Calculated properties

formula; symmetry; functional; result; lab value
IrMnBaO6; P312; r2SCAN+U; V/N 14.5 Å³ per atom; -
Rb2AgVS4; Fddd; r2SCAN meta-GGA; "density 3.32 g/cc; energy relative to the most stable decomposition products 29 meV/atom; E_coh per atom 3.71 eV atom⁻¹"; -
SrBPO5; P3121; r2SCAN meta-GGA; V/N 11.6 Å³ per atom; volume 11.54 Å³/atom (diffraction)
Ru2SnSe2Cl4; C2/m; r2SCAN meta-GGA; magnetization M 0.00 μ_B/atom; -